Calculated properties

scheelite-type BiMo2NaO8 (I-4, No. 82) | r2SCAN+rVV10 (remark: without LO-TO splitting) | maximum zone-center phonon frequency (no LO-TO splitting): 887 cm^-1
larnite (dicalcium silicate) | r2SCAN (remark: without LO-TO splitting) | maximum zone-center phonon frequency (no LO-TO splitting): 992 cm^-1
trigonal barium fluoride (P-3m1, No. 164) | r2SCAN+rVV10 (remark: without LO-TO splitting) | maximum zone-center phonon frequency (no LO-TO splitting): 256 cm^-1; vs expt.: BaF2 (fluorite, Fm-3m): highest zone-centre phonon = 240.9 cm⁻¹ (single crystal, 300 K, Raman spectroscopy)
rhombohedral scandium(III) selenide (R-3, No. 148) | r2SCAN (remark: without LO-TO splitting) | maximum zone-center phonon frequency (no LO-TO splitting): 312 cm^-1
NaN3 (I4/mcm) | r2SCAN (remark: without LO-TO splitting) | maximum zone-center phonon frequency (no LO-TO splitting): 2127 cm^-1
orthorhombic tantalum oxytrifluoride (Cmcm, No. 63) | HSE06 (remark: without LO-TO splitting) | maximum zone-center phonon frequency (no LO-TO splitting): 752 cm^-1
LiScSe2 (Fd-3m) | r2SCAN+rVV10 (remark: without LO-TO splitting) | maximum zone-center phonon frequency (no LO-TO splitting): 334 cm^-1
RaSrHf2O6 (Cmcm) | r2SCAN (remark: without LO-TO splitting) | maximum zone-center phonon frequency (no LO-TO splitting): 814 cm^-1